{"compound": "ordered MgGe₀.₅Si₀.₅O₃", "space_group": "Cc, #9", "method": "MACE-MPA-0 (machine-learned potential)", "lowest zone-center optical phonon frequency (negative if imaginary) [cm^-1]": 129.9}
{"compound": "α-Sr₂VO₄", "system": "-1.5% (100) biaxial strain, out-of-plane dimension fixed", "method": "DFT-HSE06", "remark": "doubtful: the cells may be in different spin or electronic states, so their differences needn't come from the stated change", "largest local spin magnetic moment μ_spin [μ_B]": 0.942}
{"compound": "ordered Ta₁.₇₅Nb₀.₂₅Au", "space_group": "I4mm, #107", "method": "HISS", "electronic DOS in a window of about ±0.4 eV centered on the Fermi energy [states/eV per atom]": 0.475}
{"compound": "Y₂CoNi₄Ge₃", "space_group": "P4̄m2, #115", "method": "DFT-r2SCAN", "theoretical band-gap energy [eV]": 0.00}
{"compound": "Mg₂TiS₄", "space_group": "P3̄m1, #164", "method": "MACE-MPA-0 (machine-learned potential)", "atomic volume [Å^3/atom]": 21.4}
{"compound": "Ag₉Cu", "space_group": "C2/m, #12", "method": "PET-OMat-S (machine-learned potential)", "VRH shear modulus G [GPa]": 22.46, "polycrystalline Young's modulus (Hill) [GPa]": 62.19, "Poisson's ratio (Hill)": 0.384, "longitudinal sound velocity v_l (polycrystalline) [km/s]": 3.468, "shear sound speed (polycrystalline) [km/s]": 1.503, "Debye characteristic temperature from elastic data [K]": 195.5}
{"compound": "Ti₅MoCu₄", "space_group": "P4/mmm, #123", "system": "cell parameters taken from Ti₅MoRu₄", "method": "DFT-HSE06", "electronic DOS in a window of about ±0.2 eV centered on the Fermi energy [states/eV per atom]": 0.543, "spin polarization around the Fermi energy [%]": -7.84, "largest local spin magnetic moment μ_spin [μ_B]": 0.998}
{"compound": "YScN2", "space_group": "C2/m", "method": "DFT-HSE06", "remark": "doubtful: it includes the strain energy of another functional's geometry", "total energy with respect to the C2-ordered phase [meV atom⁻¹]": -0.426}
{"compound": "BaSrNiSbO₆", "space_group": "F4̄3m, #216", "system": "(001) biaxial strain, ε = -1%", "method": "PET-MAD-S 1.6 (machine-learned potential)", "atomic volume [Å^3/atom]": 12.4}
{"compound": "ordered In₀.₆₂₅Al₀.₁₂₅Ga₀.₂₅P₀.₁₂₅As₀.₈₇₅", "space_group": "Pm, #6", "system": "(100) biaxial strain, ε = -1.5%", "method": "DFT-r2SCAN", "atomic volume [Å^3/atom]": 25.4}
{"compound": "Cu5AgP", "space_group": "P4/mmm", "method": "SOGGA", "atomic volume [Å^3/atom]": 12.8}
{"compound": "LaMnSbO6", "space_group": "P312", "system": "at 6 GPa", "method": "DFT-PBEsol", "remark": "doubtful", "harmonic average of the effective mass of holes over crystal directions [m0]": 3.361}
{"compound": "CsPbH", "space_group": "P21/m", "method": "DFT-PBEsol", "mean distance between the Pb site and its first-shell neighbors [Å]": 1.899}
{"compound": "Ta₆TiV₃Ag₂", "space_group": "I4mm, #107", "system": "cell parameters taken from Zr₆TiV₃Ag₂", "method": "DFT-r2SCAN", "average nearest-neighbor distance ⟨d_NN⟩ [Å]": 2.866, "mean distance between the Ta site and its first-shell neighbors [Å]": 3.098}
{"compound": "SrAu3", "space_group": "R-3m", "method": "PET-OMat-S (machine-learned potential)", "C44 [GPa]": 14.86, "Poisson's ratio (Hill)": 0.371, "longitudinal sound velocity v_l (polycrystalline) [km/s]": 2.595, "shear sound speed (polycrystalline) [km/s]": 1.176, "Debye characteristic temperature from elastic data [K]": 135.5}
{"compound": "KSnP", "space_group": "P6₃mc, #186", "method": "DFT-PBEsol", "lowest zone-center optical phonon frequency (negative if imaginary) [cm^-1]": 41.59}
{"compound": "AgAlZr2O6", "space_group": "Pmm2", "method": "HSE06@PBE", "theoretical E_g (direct) [eV]": 3.167}
{"compound": "HfZrSeO₅", "space_group": "Pm, #6", "system": "uniaxial strain ε = -0.5% along [010]", "method": "rev-vdW-DF2", "atomic volume [Å^3/atom]": 13.4}
{"compound": "Sn₂H₂Cl₄", "space_group": "P2₁/c, #14", "system": "at 1.5 GPa", "method": "r2SCAN+rVV10", "lattice parameter a [Å]": 7.390, "cell parameter along the b axis [Å]": 5.971, "lattice constant c [Å]": 8.371, "volumetric mass density [g cm⁻³]": 3.586, "average nearest-neighbor distance ⟨d_NN⟩ [Å]": 2.019, "d_min(H–first shell) [Å]": 1.694}
{"compound": "LuTaN₂", "space_group": "P6₃/mmc, #194", "method": "PET-OMAD-S (machine-learned potential)", "lowest zone-center optical phonon frequency (negative if imaginary) [cm^-1]": 86.71}
{"compound": "BaTiS3", "space_group": "P4mm", "method": "AM05", "atomic volume [Å^3/atom]": 22.0, "lab value": "BaTiS3 (P63/mmc): volume = 22.92 Å³/atom (diffraction)"}
{"compound": "CdPb₅O₆", "system": "2D sheet, cell parameters taken from CdSn₅O₆", "method": "DFT-HSE06", "theoretical band-gap energy [eV]": 2.90}
{"compound": "TiCrIrZn", "space_group": "F4̄3m, #216", "system": "uniaxial strain ε = -2% along [001]", "method": "DFT-PBEsol", "volumetric mass density [g cm⁻³]": 10.82, "average nearest-neighbor distance ⟨d_NN⟩ [Å]": 2.612, "d_min(Zn–first shell) [Å]": 2.612, "first-shell Zn bond distance (max.) [Å]": 2.612, "average strain perpendicular to the loading direction [%]": 0.745}
{"compound": "V2Co4PtGeSi4", "space_group": "I4mm", "system": "at 7.5 GPa", "method": "SOGGA", "theoretical band-gap energy [eV]": 0.00}
{"compound": "CsMg₃CdP₃", "space_group": "Pmm2, #25", "method": "DFT-PBEsol", "harmonic average of the effective mass of holes over crystal directions [m0]": 1.375, "VRH shear modulus G [GPa]": 20.77, "polycrystalline Young's modulus (Hill) [GPa]": 51.30, "Poisson's ratio (Hill)": 0.235, "longitudinal sound velocity v_l (polycrystalline) [km/s]": 4.161}
{"compound": "ordered In₀.₈Ga₀.₂As₀.₆P₀.₄", "space_group": "Imm2, #44", "method": "MACE-MPA-0 (machine-learned potential)", "lowest zone-center optical phonon frequency (negative if imaginary) [cm^-1]": 25.75}
{"compound": "Lu₂O₃", "space_group": "Cmcm, #63", "method": "DFT-r2SCAN", "theoretical band-gap energy [eV]": 2.98, "lab value": "Lu2O3 (Ia-3): band gap = 5.79 eV (optical spectra)"}
{"compound": "B1 SrO", "method": "DD-r2SCANH", "theoretical band-gap energy [eV]": 5.88, "lab value": "band gap = 5.7 eV"}
{"compound": "Mg₄Nb₂Se₉", "space_group": "P6₃/m, #176", "method": "GW (G₀W₀@r2SCAN)", "theoretical band-gap energy [eV]": 2.00}
{"compound": "Yb₂PdAuSb₂", "space_group": "P4̄m2, #115", "method": "SevenNet-l3i5 (machine-learned potential)", "lowest zone-center optical phonon frequency (negative if imaginary) [cm^-1]": 33.13}
{"compound": "Sc₅Ir₄Ga", "space_group": "P4/mmm, #123", "method": "DFT-PBEsol", "remark": "doubtful", "electronic DOS in a window of about ±0.2 eV centered on the Fermi energy [states/eV per atom]": 0.292}
{"compound": "Rh2CoPtAl4", "space_group": "R-3m", "system": "+1% biaxial strain in the (0001) plane", "method": "DFT-PBEsol", "lattice parameter a [Å]": 4.231, "lattice constant c [Å]": 20.42, "volumetric mass density [g cm⁻³]": 8.933, "average nearest-neighbor distance ⟨d_NN⟩ [Å]": 2.498, "d_min(Al–first shell) [Å]": 2.457, "first-shell Al bond distance (max.) [Å]": 3.091}